According to r2SCAN, VNi₂Ga (space group Fm3̄m, No. 225) has a mean atomic volume of 11.8 Å³ per atom. Measurements on it find a volume of 12.23 Å³/atom (diffraction). At the r2SCAN level, a neutral Al_Ga center (site 4 of 4) in Ga₄AlAs₄Sb (space group R3m, No. 160) (calculated in a cell of 30 atoms) shows a mean outward displacement of first-shell atoms from the defect site of -0.001 Å and a largest displacement magnitude among host-lattice atoms of 0.002 Å. At the vdW-DF level, a neutral V_Pt center in PtPd₃In₄ (space group R3, No. 146) (32-atom cell, μ_i = μ_i(pure element)) (remark: doubtful: it includes the strain energy of another functional's geometry) shows an E_form of 0.63 eV. According to HSE06+D3(BJ), a neutral V_H center (site 3 of 3) in LiH₃NI (space group P2₁, No. 4) (calculated in a cell of 24 atoms) (remark: doubtful: differences from other cells or methods may come from unequal k-meshes, smearings or other settings) has a largest single-site spin moment (m_max) of 0.312 Bohr magnetons. At the HSE06 level, the (110) BeTlCl₃ surface (space group C2/m, No. 12) (13.6-Å-thick slab) shows a calculated band-gap energy of 5.48 eV. At the BLYP level, the (100) Y₂AuSi₂ surface (space group P4/mbm, No. 127) (10.2-Å-thick slab) (remark: doubtful: it includes the strain energy of another functional's geometry) shows a surface energy σ of 0.85 J m-2. At the SevenNet-l3i5+D3(BJ) (machine-learned potential) level, a H_O center (site 1 of 3) in sulfur(VI) oxide (space group P2₁/c, No. 14) (substituted fraction x = 1/24) shows a substitutional energy of 2.15 eV. At the r2SCAN+rVV10 level, Cd substituting for Mn in theta-MnN (space group I4/mmm) (1 in 16) shows a N(E) within ~0.4 eV of E_F of 0.275 states/eV per atom, a spin polarization near E_F of 3.55 %, a total magnetic moment per cell of 4.55 Bohr magnetons and a largest single-site spin moment (m_max) of 3.538 Bohr magnetons. At the r2SCAN+D3(BJ) level, La₂RuPt₃As₄ (space group P4̄m2, No. 115) shows a N(E) within ~0.4 eV of E_F of 0.469 states/eV per atom. According to r2SCAN, the (100) surface of BeCu2Br4 (space group I-42m) (8.4 Å film) has an ionization potential of 5.81 eV. At the PBEsol level, Pb substituting for Al (next to 6 Al, 2 Pt and 6 Rh) in Rh5PtAl6 (space group C2/m) (1 in 18) shows a substitutional energy of 3.62 eV. At the MS-B86bl level, the (112̄0) Mo₃Co₂NiSi₃ surface (space group P3m1, No. 156) (7.6-Å-thick slab) shows a N(E) within ~0.2 eV of E_F of 0.712 states/eV per atom. According to LDA, the (110) Mg₄Sn₃ surface (space group Immm, No. 71) (7.9-Å-thick slab) (remark: doubtful: it includes the strain energy of another functional's geometry) has a surface energy σ of 0.59 J m-2. At the vdW-DF-C09 level, a neutral V_Rh center in a sheet of GeRhTe₃ (calculated in a cell of 30 atoms) (remark: doubtful: a missing or small moment may come from starting with too little spin, or none) shows a work function Φ of 4.91 eV. According to r2SCAN+rVV10, Li substituting for Mo in alpha-MoO3 (space group Pnma) (25% Li) has a total magnetic moment per cell of 3 Bohr magnetons and a largest single-site spin moment (m_max) of 0.823 Bohr magnetons. At the r2SCAN level, a neutral O vacancy (next to 1 Mo) in TiV2MoO10 (space group P4) (28-atom cell) (remark: doubtful: differences from other cells or methods may come from unequal k-meshes, smearings or other settings) shows a largest single-site spin moment (m_max) of 0.920 Bohr magnetons. At the r2SCAN+rVV10 level, Co substituting for Mo in 2H-MoSe2 (space group P63/mmc) (1 in 8) shows a lattice parameter a of 3.315 Å, a c-axis length of 13.02 Å, a mean distance between the dopant and its 6 nearest neighbours of 2.476 Å and a relative change in mean atomic volume of -0.061 %. According to r2SCAN+D3(BJ), NbWS2Te2 (space group Cm) has a lattice parameter a of 27.20 Å, a length of lattice vector b of 3.390 Å, a c-axis length of 5.882 Å, a ρ of 7.321 g/cm³, an average nearest-neighbor distance ⟨d_NN⟩ of 2.520 Å and a β (conventional cell) of 94.51 degrees. According to evGW0@PBEsol, a Si_Ge center in thortveitite-type indium digermanate (space group C2/m, No. 12) (with 16.7% silicon) has a calculated maximum bandgap in the neighbourhood of the Fermi energy of 4.296 eV and a calculated highest occupied to lowest unoccupied eigenvalue gap of 4.296 eV. Experimentally, undoped In2Ge2O7 (C2/m) has a band gap of 4.43 eV. At the HSE06 level, a (110) film of Ti2NbRu3 (about 9 Å thick ({110} on the underlying cubic axes), with Co for the outermost Ru) shows a work function Φ of 4.30 eV. At the r2SCAN level, LiFeHfTiO₆ (space group R3, No. 146) shows a bulk modulus B of 148 GPa. According to PBEsol, CdCo₃O₄ (space group Pm3̄m, No. 221) (remark: not the ground state) has a calculated band-gap energy of 0.00 eV. At the PBEsol level, VW₃Cr₄ (space group P4/mmm, No. 123) shows a N(E) within ~0.4 eV of E_F of 0.569 states/eV per atom. According to PBEsol, Pt substituting for Ca in CaGe2O5 (space group P-1) (1 in 4) has a substitutional energy of 8.43 eV. According to GW (G0W0 from r2SCAN), tritin tetraoxide (space group P2₁/c, No. 14) has a calculated maximum bandgap in the neighbourhood of the Fermi energy of 2.735 eV and a calculated highest occupied to lowest unoccupied eigenvalue gap of 2.735 eV. In experiments on Sn3O4 (P21/c), the band gap is 2.46 eV (powder, nanostructure, UV-vis diffuse reflectance). According to OFR2, As substituting for Nb in cubic perovskite BaNbO3 (space group Pm-3m) (1 in 7) (remark: doubtful: it includes the strain energy of another functional's geometry) has a substitutional energy of 5.03 eV. According to r2SCAN, Sc₂Rh₄ZnSn (space group R3̄m, No. 166) has a mean atomic volume of 15.5 Å³ per atom. According to PBEsol, a neutral Ga vacancy (next to 4 Sb) in Ga3Al4P3Sb4 (space group Cm) (42-atom cell) has a mean outward displacement of first-shell atoms from the defect site of -0.419 Å and a largest displacement magnitude among host-lattice atoms of 0.476 Å. At the sX-LDA level, ordered ZnTe₀.₇₅Se₀.₂₅ (space group R3̄m, No. 166) shows a calculated band-gap energy of 1.55 eV. At the PBEsol level, an Al_B center in GaBNP (space group Pmc2₁, No. 26) (substituted fraction x = 1/8) shows a substitutional energy of -0.68 eV. According to r2SCAN+rVV10, Hf₃Fe₂In (space group P4/mmm, No. 123) has a N(E) within ~0.2 eV of E_F of 0.549 states/eV per atom. At the r2SCAN level, Ba₈ZnHg₃O₁₂ (space group P1, No. 1) shows an energy relative to the composition-weighted average of Ba₂ZnO₃ and Ba₂HgO₃ in their C2/c forms of 5.534 meV per atom.